DFT results

orthorhombic Al$_{3}$As$_{2}$Bi (space group Imm2)
functional: N12
theoretical min. direct gap: 0.621 eV

cubic MgTiRhGa (space group F$\bar{4}$3m)
functional: LDA (VWN)
hole conductivity effective mass (directional harmonic mean): 0.914 m_e

cubic BAs, [110]–[001] shear strain: +2.25%
functional: HSE06+BSE
BSE refractive index at 589 nm: 3.358
experimental value: unstrained BAs (F-43m): refractive index = 3.29 (at 657 nm, Fabry-Perot interference)

SrZnO2 (space group R-3m), -2.4% biaxial strain in the (0001) plane
functional: r2SCAN
energy difference ΔE with respect to the unstrained lattice: 6.939 meV per atom
mean in-plane stress σ$_{∥}$ (positive = tensile): -2.394 GPa

rhombohedral Mg$_{2}$PtZn$_{3}$ (space group R$\bar{3}$m)
functional: PBEsol
bulk modulus B: 104 GPa

K2AuBr2Cl2 (space group Cmmm)
functional: HSE06
remark: without LO-TO splitting
highest-frequency Γ mode without LO–TO splitting: 265 1/cm

CsScS2 (space group R-3m)
functional: PET-MAD-S 1.6 (machine-learned potential)
remark: without LO-TO splitting
highest-frequency Γ mode without LO–TO splitting: 324 1/cm

rhombohedral MgBeZn$_{2}$Se$_{4}$ (space group R3m)
functional: HSE06
theoretical band gap E$_{g}$: 2.90 eV

cubic CaMg$_{3}$Te$_{4}$ (space group P$\bar{4}$3m)
functional: PBEsol
theoretical band gap E$_{g}$: 2.32 eV

rhombohedral In$_{7}$N$_{2}$P$_{5}$ (space group R3m)
functional: LDA
theoretical band gap E$_{g}$: 0.00 eV

ScAgSe2 (space group P-421m)
functional: r2SCAN
average volume per atom: 21.9 Å^3/atom

rhombohedral Ge$_{2}$Si$_{2}$C (space group R3m)
functional: HSE06
enthalpy of formation: 0.41 eV per atom

NaScSSe (space group P3m1)
functional: WC
remark: doubtful
hole conductivity effective mass (directional harmonic mean): 0.435 m_e

trigonal ordered Sn$_{0.0625}$Ge$_{0.75}$Si$_{0.1875}$ (space group P3m1), under biaxial strain of +1.5% in the (0001) plane
functional: HISS
theoretical min. direct gap: 0.407 eV
energy difference ΔE with respect to the unstrained lattice: 6.540 meV per atom
mean in-plane stress σ$_{∥}$ (positive = tensile): 3.027 GPa

trigonal SiBiSe$_{3}$ (space group P$\bar{3}$1m)
functional: LDA
hole conductivity effective mass (directional harmonic mean): 0.259 m_e
modulus of rigidity (Hill average): 14.55 GPa
aggregate Young's modulus Y (VRH): 37.57 GPa
elastic stiffness coefficient c$_{11}$: 80.12 GPa
elastic stiffness coefficient c$_{12}$: 31.96 GPa

trigonal Zr$_{2}$TaVN$_{4}$ (space group P3m1)
functional: TPSS
enthalpy of formation: -1.36 eV per atom

monoclinic RbBiCl$_{3}$F (space group Cm)
functional: r2SCAN
enthalpy of formation: -1.84 eV per atom

orthorhombic K$_{3}$InP$_{2}$ (space group Ibam)
functional: optB86b-vdW
theoretical min. direct gap: 0.791 eV

monoclinic ordered Ga$_{0.75}$Al$_{0.25}$N (space group Cm)
functional: r2SCAN
average nearest-neighbor distance at the 4-coordinate N site: 1.860 Å

tetragonal TaGa$_{2}$Al (space group I4/mmm)
functional: r2SCAN
average DOS within approximately ±0.2 eV of the Fermi level: 0.154 states/eV per atom
average v$_{F}$: 3.466 10⁵ m/s
isotropically averaged Drude plasma energy: 2.166 eV
ħω_p,ab: 1.752 eV
bare c-axis plasma frequency ω$_{p}$,c: 2.816 eV
ρ × λ (directional average): 47.19 10⁻¹⁶ Ω m²

triclinic ordered Zn$_{0.75}$Cd$_{0.25}$AlAsO (space group P1)
functional: PBEsol
conduction-band effective mass: 0.10 m_e

Ta3Al5 (space group Pmmm)
functional: TM
average DOS within approximately ±0.2 eV of the Fermi level: 0.484 states/eV per atom

Ti2AlN (space group P63/mmc), +0.5% biaxial strain in the (0001) plane
functional: LDA
average DOS within approximately ±0.2 eV of the Fermi level: 0.472 states/eV per atom

tetragonal AgCuCdSiTe$_{4}$ (space group I$\bar{4}$), under biaxial strain of -1% in the (110) plane
functional: HSE06
theoretical min. direct gap: 1.132 eV
energy difference ΔE with respect to the unstrained lattice: 1.540 meV per atom
mean in-plane stress σ$_{∥}$ (positive = tensile): -0.827 GPa

monoclinic Ti$_{7}$MnGe$_{4}$ (space group C2/m)
functional: r2SCAN
average DOS within approximately ±0.4 eV of the Fermi level: 0.692 states/eV per atom

DyTi2Co2 (space group I4/mmm), -1.5% uniaxial strain along [100]
functional: BEEF-vdW
average DOS within approximately ±0.2 eV of the Fermi level: 2.231 states/eV per atom
DOS spin polarization near E$_{F}$: -59.76 %
maximum site-projected spin moment: 4.586 μ_B

hexagonal NbN (space group P$\bar{6}$2m)
functional: PET-OMat-S (machine-learned potential)
average volume per atom: 11.8 Å^3/atom
experimental value: NbN (Fm-3m): volume = 10.50 Å³/atom (diffraction)

rhombohedral ordered Ga$_{0.4}$Al$_{0.6}$As$_{0.4}$Sb$_{0.6}$ (space group R3m), pressurized to 1.5 GPa
functional: HSE06
theoretical band gap E$_{g}$: 1.14 eV

AlB2N2P (space group I-4m2), at 5 GPa
functional: r2SCAN
frequency of the lowest Γ-point optical mode (negative values denote imaginary frequencies): 290.2 1/cm
average κ$_{L}$ at 300 K: 70.35 W/mK
lattice thermal conductivity perpendicular to the c axis at 300 K: 80.18 W/mK
directionally averaged lattice thermal conductivity at 300 K without isotope scattering: 72.60 W/mK

monoclinic WTlOBr$_{4}$ (space group C2/m)
functional: r2SCAN
average DOS within approximately ±0.2 eV of the Fermi level: 0.863 states/eV per atom

BaCu2Si (space group Pmmn), on the lattice of BaNi2Si
functional: r2SCAN
avg. NN distance r$_{NN}$: 2.575 Å
average nearest-neighbor distance at the 6-coordinate Cu site: 2.415 Å

monoclinic CdMgZnSSe$_{2}$ (space group Cc), ε_[010] = +0.75%, uniaxial
functional: r2SCAN
average volume per atom: 24.7 Å^3/atom